DFT results

h-gallium telluride (under an applied pressure of 4 GPa) was studied in r2SCAN+D3(BJ) (remark: doubtful: the gap is so narrow that the bands may be crossed or inverted), where its calculated smallest valence-to-conduction band gap at the same k-point equals 1.340 eV. As measured, GaTe (P63/mmc) has a smallest direct gap of 1.45 eV (film, optical transmission).

CeNiAl (space group P-62m, #189) was studied in r²SCAN (remark: doubtful: the average over energy may be far from the value at the Fermi level itself, and can even change the other way), where its mean density of states in a window of roughly ±0.2 eV centred on EF equals 0.857 states/eV per atom.

Within GW (G₀W₀@r2SCAN), Mg2SnZnSe4 (space group C2/m, #12) is found to have a calculated band gap of 0.63 eV.

LiZnAs (lithium zinc arsenide) (space group P6_3mc, #186) was studied in RPA@r2SCAN (remark: doubtful: it includes the strain energy of another functional's geometry), where its heat of formation equals -0.59 eV atom⁻¹.

Within r²SCAN, NbSn2 (space group Fddd) (at 2 GPa) is found to have a V/N of 22.1 Å³/atom. Experimentally, NbSn2 (Fddd) at ambient pressure has a volume of 22.12 Å³/atom (diffraction).

Within HSE, Cd4Zn2S3Te3 (space group P3m1, #156) is found to have a heat of formation of -0.66 eV atom⁻¹.

Within r²SCAN, WV4 (space group I4/m, #87) (-1% isotropic strain within the (001) plane) is found to have a length of lattice vector a of 6.684 Å, a cell parameter along the c axis of 3.062 Å, a mass per unit volume of 9.409 g/cm3, a mean nearest-neighbour distance of 2.593 Å, a shortest bond length from V to its first coordination sphere of 2.586 Å and a longest V bond length in the first coordination shell of 3.062 Å.

Fe3Sn (space group P6_3/mmc, #194) (+0.5% isotropic strain within the (10-10) plane) was studied in PET-OMat-S (machine-learned potential), where its V/N equals 14.0 Å³/atom. In the lab, unstrained Fe3Sn (P63/mmc) shows a volume of 13.98 Å³/atom (diffraction).